NiAs-type CoAs; r2SCAN+rVV10; energy of formation: -0.19 eV per atom [expt.: CoAs (Pnma): formation enthalpy = -56.9 kJ/mol]
CrGeO$_{4}$ (Cmmm); r2SCAN+U; energy of formation: -1.96 eV per atom
HfCu (Cmcm); r2SCAN; energy of formation: -0.13 eV per atom
SrZrGe$_{2}$O$_{7}$ (C2); r2SCAN+rVV10; energy of formation: -2.71 eV per atom
Cu$_{5}$FeO$_{8}$ (P$\bar{1}$); r2SCAN+U; energy of formation: -0.82 eV per atom
SmBi$_{2}$O$_{4}$Br (P4/mmm); HSEsol; energy of formation: -2.06 eV per atom
zinc-blende CdS; r2SCAN; energy of formation: -0.81 eV per atom [expt.: formation enthalpy = -147.6 kJ/mol, or -0.7651 eV/atom (powder, 298 K, oxide melt drop solution calorimetry)]
CuIn$_{7}$Nb$_{8}$F$_{48}$ (R$\bar{3}$); r2SCAN; energy of formation: -2.99 eV per atom
PrAgAsP (Pnma); r2SCAN+rVV10; energy of formation: -0.87 eV per atom
SnS3 (P21/m); r2SCAN+rVV10; energy of formation: -0.21 eV per atom
Zn17W18TcN36 (Cm); r2SCAN; energy of formation: -0.38 eV per atom
InWO$_{4}$ (Cmmm); r2SCAN; energy of formation: -2.03 eV per atom
Bi2OSe2 (R-3m); HSE06+D3; energy of formation: -0.51 eV per atom
Zr$_{2}$Be$_{3}$Si (Fmmm); r2SCAN; energy of formation: -0.51 eV per atom
PrMgRh (Pnma); r2SCAN; energy of formation: -0.59 eV per atom
Al$_{5}$C$_{3}$N (P6$_{3}$mc); r2SCANh; energy of formation: -0.50 eV per atom
In$_{15}$BSb$_{16}$ (Cm); r2SCAN+rVV10; energy of formation: -0.13 eV per atom
stannite Cu$_{2}$CdSnS$_{4}$; r2SCAN; energy of formation: -0.53 eV per atom
Ca$_{2}$MgBi$_{2}$ (Cmc2$_{1}$); HSEsol; energy of formation: -0.88 eV per atom
Si8Te7S (P-1); r2SCAN+D4; energy of formation: 0.23 eV per atom
Hf$_{2}$GaN (P6$_{3}$/mmc); r2SCAN; energy of formation: -1.22 eV per atom
6H-Ba$_{4}$Ta$_{2}$O$_{9}$ (P6$_{3}$/m); HSE06; energy of formation: -3.06 eV per atom
Zn$_{2}$SiO$_{4}$-IV; r2SCAN; energy of formation: -2.22 eV per atom [expt.: Zn2SiO4 (willemite, R-3): formation enthalpy = -1636.5 kJ/mol (298 K)]
Nb$_{2}$Ru$_{3}$Sn$_{2}$ (R3m); r2SCAN; energy of formation: -0.38 eV per atom
CuSi$_{35}$C$_{36}$ (P3m1); r2SCAN; energy of formation: -0.22 eV per atom
ZrAg$_{2}$Si$_{2}$ (I4/mmm); r2SCAN; energy of formation: -0.17 eV per atom
AsSe2 (C2/m); r2SCAN+rVV10; energy of formation: -0.08 eV per atom
Pt$_{16}$O$_{31}$ (Cm), non-spin-polarized; r2SCAN; energy of formation: -0.58 eV per atom
Sr$_{12}$Co$_{6}$Si$_{11}$O$_{39}$(CO$_{3}$) (P1); r2SCAN+U; energy of formation: -2.95 eV per atom
Pr$_{2}$Ti$_{2}$O$_{5}$S$_{2}$ (I4/mmm); r2SCAN; energy of formation: -3.16 eV per atom
Y$_{2}$CuSi$_{3}$ (Fmmm); r2SCAN; energy of formation: -0.80 eV per atom
MgCu2-type ZrW$_{2}$; r2SCAN; energy of formation: -0.14 eV per atom